{"compound": "ordered Sn0.75Si0.25O2", "space_group": "R-3", "method": "rigid-ion Morse (force field)", "C44 [GPa]": 100.6, "Poisson's ratio (Hill)": 0.304, "longitudinal wave velocity of the polycrystalline aggregate [km s⁻¹]": 7.594, "transverse acoustic velocity v_T in polycrystalline form [km s⁻¹]": 4.027, "Debye temperature from elastic wave velocities [K]": 616.2}
{"compound": "MoTaW6", "space_group": "R-3m", "method": "EAM (force field)", "C44 [GPa]": 137.4, "Poisson's ratio (Hill)": 0.290, "longitudinal wave velocity of the polycrystalline aggregate [km s⁻¹]": 5.152, "transverse acoustic velocity v_T in polycrystalline form [km s⁻¹]": 2.801, "Debye temperature from elastic wave velocities [K]": 368.5}
{"compound": "CrSb2Zr", "space_group": "P-3m1", "method": "SevenNet-l3i5 (machine-learned potential)", "remark": "not the ground state", "C44 [GPa]": 65.18, "Poisson's ratio (Hill)": 0.300, "longitudinal wave velocity of the polycrystalline aggregate [km s⁻¹]": 3.771, "transverse acoustic velocity v_T in polycrystalline form [km s⁻¹]": 2.017, "Debye temperature from elastic wave velocities [K]": 236.9}
{"compound": "PbGe11", "space_group": "P3m1", "method": "PET-OMAD-S (machine-learned potential)", "C44 [GPa]": 26.25, "Poisson's ratio (Hill)": 0.267, "longitudinal wave velocity of the polycrystalline aggregate [km s⁻¹]": 4.133, "transverse acoustic velocity v_T in polycrystalline form [km s⁻¹]": 2.330, "Debye temperature from elastic wave velocities [K]": 266.8}
{"compound": "rhombohedral Sb", "space_group": "R-3m", "method": "LDA", "C44 [GPa]": 39.55, "lab value": "C44 39.5 GPa (α-As type)"}
{"compound": "ordered InP0.375As0.25Sb0.375", "space_group": "P3m1", "method": "PET-MAD-S 1.6 (machine-learned potential)", "C44 [GPa]": 20.68, "Poisson's ratio (Hill)": 0.301, "Vickers hardness (empirical model) [GPa]": 3.697, "longitudinal wave velocity of the polycrystalline aggregate [km s⁻¹]": 4.010, "transverse acoustic velocity v_T in polycrystalline form [km s⁻¹]": 2.141, "Debye temperature from elastic wave velocities [K]": 230.0}
{"compound": "IrSbSc", "space_group": "P-62m", "method": "PET-MAD-S 1.6 (machine-learned potential)", "C44 [GPa]": 33.53, "Poisson's ratio (Hill)": 0.365, "longitudinal wave velocity of the polycrystalline aggregate [km s⁻¹]": 4.243, "transverse acoustic velocity v_T in polycrystalline form [km s⁻¹]": 1.956, "Debye temperature from elastic wave velocities [K]": 246.0}
{"compound": "ThSb2 (thorium diantimonide)", "space_group": "P4/nmm", "method": "PET-OMat-S (machine-learned potential)", "C44 [GPa]": 19.18, "Poisson's ratio (Hill)": 0.326, "longitudinal wave velocity of the polycrystalline aggregate [km s⁻¹]": 3.536, "transverse acoustic velocity v_T in polycrystalline form [km s⁻¹]": 1.796, "Debye temperature from elastic wave velocities [K]": 193.1}
{"compound": "HfN2W", "space_group": "P-6m2", "method": "PET-OMAD-S (machine-learned potential)", "C44 [GPa]": 154.2, "Poisson's ratio (Hill)": 0.300, "longitudinal wave velocity of the polycrystalline aggregate [km s⁻¹]": 5.547, "transverse acoustic velocity v_T in polycrystalline form [km s⁻¹]": 2.963, "Debye temperature from elastic wave velocities [K]": 448.6}
{"compound": "α-quartz silicon(IV) oxide", "space_group": "P3_221", "method": "rigid-ion Morse (force field)", "C44 [GPa]": 49.43, "Poisson's ratio (Hill)": 0.106, "longitudinal wave velocity of the polycrystalline aggregate [km s⁻¹]": 5.933, "transverse acoustic velocity v_T in polycrystalline form [km s⁻¹]": 3.940, "Debye temperature from elastic wave velocities [K]": 550.3, "lab value": "C44 58.2 GPa (α-quartz, single crystal, constant electric field), Poisson's ratio 0.077 (quartz), longitudinal speed of sound 6.05 km/s (quartz, isotropic average), transverse speed of sound 4.09 km/s (295 K, Voigt-Reuss-Hill average of measured elastic constants), Debye temperature 567 K (from elastic constants, from Voigt-Reuss-Hill speeds of measured elastic constants)"}
{"compound": "CMoNTi", "space_group": "R3m", "method": "PET-OMat-S (machine-learned potential)", "C44 [GPa]": 136.1, "Poisson's ratio (Hill)": 0.283, "longitudinal wave velocity of the polycrystalline aggregate [km s⁻¹]": 8.071, "transverse acoustic velocity v_T in polycrystalline form [km s⁻¹]": 4.441, "Debye temperature from elastic wave velocities [K]": 682.2}
{"compound": "cubic strontium manganese trioxide", "system": "at 4.5 GPa", "method": "PBEsol", "C44 [GPa]": 125.5, "highest spin magnetic moment among all atomic sites [μB]": 2.325, "Poisson's ratio (Hill)": 0.252, "longitudinal wave velocity of the polycrystalline aggregate [km s⁻¹]": 7.911, "transverse acoustic velocity v_T in polycrystalline form [km s⁻¹]": 4.555, "Debye temperature from elastic wave velocities [K]": 685.4, "lab value": "SrMnO3 (cubic, Pm-3m) at ambient pressure: ordered moment 2.6 μB (for Mn, 77 K)"}
{"compound": "ZnSiN2", "space_group": "P3m1", "method": "PET-OMAD-S (machine-learned potential)", "C44 [GPa]": 72.39}
{"compound": "Ag4Au", "space_group": "R-3m", "method": "PET-OMAD-S (machine-learned potential)", "C44 [GPa]": 34.44, "Poisson's ratio (Hill)": 0.357, "longitudinal wave velocity of the polycrystalline aggregate [km s⁻¹]": 3.741, "transverse acoustic velocity v_T in polycrystalline form [km s⁻¹]": 1.765, "Debye temperature from elastic wave velocities [K]": 231.6}
{"compound": "AlIn5N6", "space_group": "P3m1", "method": "PET-OMAD-S (machine-learned potential)", "C44 [GPa]": 46.21, "Poisson's ratio (Hill)": 0.333, "Vickers hardness (empirical model) [GPa]": 8.006, "longitudinal wave velocity of the polycrystalline aggregate [km s⁻¹]": 5.718, "transverse acoustic velocity v_T in polycrystalline form [km s⁻¹]": 2.865, "Debye temperature from elastic wave velocities [K]": 390.8}
{"compound": "NaCl-type scandium monosulphide", "method": "PBE", "C44 [GPa]": 32.33}
{"compound": "Al3CoNiRu", "space_group": "P4mm", "method": "PET-OMat-S (machine-learned potential)", "C44 [GPa]": 114.2}
{"compound": "cubic vanadium(III) nitride", "method": "PBEsol", "remark": "doubtful: the cell's symmetry or starting geometry may have kept it from a lower structure", "C44 [GPa]": 137.4, "lab value": "VN (Fm-3m): C44 133 GPa (film, line-focus acoustic microscopy)"}
{"compound": "Mo (molybdenum)", "space_group": "Im-3m", "method": "PBE", "C44 [GPa]": 100.2, "Poisson's ratio (Hill)": 0.300, "longitudinal wave velocity of the polycrystalline aggregate [km s⁻¹]": 6.470, "transverse acoustic velocity v_T in polycrystalline form [km s⁻¹]": 3.457, "Debye temperature from elastic wave velocities [K]": 456.9, "lab value": "C44 110 GPa (bcc, single crystal, 298 K), Poisson's ratio 0.31 (polycrystal, 295 K), longitudinal speed of sound 6475 m/s (293 K), transverse speed of sound 3497 m/s (bcc, polycrystal), Debye temperature 380 K (approximate value)"}
{"compound": "N3Ti2W", "space_group": "I4/mmm", "method": "PET-OMAD-S (machine-learned potential)", "C44 [GPa]": 76.18, "Poisson's ratio (Hill)": 0.319, "longitudinal wave velocity of the polycrystalline aggregate [km s⁻¹]": 7.075, "transverse acoustic velocity v_T in polycrystalline form [km s⁻¹]": 3.650, "Debye temperature from elastic wave velocities [K]": 574.0}
{"compound": "Al2As2BiIn", "space_group": "P3m1", "method": "PET-OMAD-S (machine-learned potential)", "C44 [GPa]": 19.09, "Poisson's ratio (Hill)": 0.332, "longitudinal wave velocity of the polycrystalline aggregate [km s⁻¹]": 3.799, "transverse acoustic velocity v_T in polycrystalline form [km s⁻¹]": 1.903, "Debye temperature from elastic wave velocities [K]": 211.8}
{"compound": "CaGa2P2", "space_group": "P6_3/mmc", "method": "PET-OMAD-S (machine-learned potential)", "C44 [GPa]": 44.03, "Poisson's ratio (Hill)": 0.220, "longitudinal wave velocity of the polycrystalline aggregate [km s⁻¹]": 5.716, "transverse acoustic velocity v_T in polycrystalline form [km s⁻¹]": 3.425, "Debye temperature from elastic wave velocities [K]": 412.0}
{"compound": "CdHgMn2S4", "space_group": "P3m1", "method": "PET-OMat-S (machine-learned potential)", "remark": "not the ground state", "C44 [GPa]": 14.64}
{"compound": "β-LiAl", "space_group": "Fd-3m", "method": "PBEsol", "C44 [GPa]": 56.18, "Poisson's ratio (Hill)": 0.217, "longitudinal wave velocity of the polycrystalline aggregate [km s⁻¹]": 7.371, "transverse acoustic velocity v_T in polycrystalline form [km s⁻¹]": 4.433, "Debye temperature from elastic wave velocities [K]": 580.1}